Calculated properties

GeSi2Se6 (Fdd2) by r²SCAN+rVV10 => bulk modulus B 22 GPa
ReMnIr6 (P4/mmm) by r²SCAN => bulk modulus B 328 GPa
AgSn8W7O32 (P1) by r²SCAN => bulk modulus B 72 GPa
spinel CuCr2Se4 by r²SCAN => bulk modulus B 80 GPa [experiment: bulk modulus = 82 GPa (powder, 300 K, diamond-cell X-ray diffraction in helium)]
BaAs2S4 (P21/c) by r²SCAN+rVV10 => bulk modulus B 29 GPa
orthorhombic chromium molybdate by r²SCAN+U => bulk modulus B 42 GPa [experiment: Cr2Mo3O12 (monoclinic P2_1/a (alpha), P21/c): bulk modulus = 28.7 GPa (high-pressure synchrotron powder XRD)]
V2RuPt (I4/mmm) by r²SCAN => bulk modulus B 234 GPa
Ta16AgC8As7 (P-6m2) by r²SCAN => bulk modulus B 229 GPa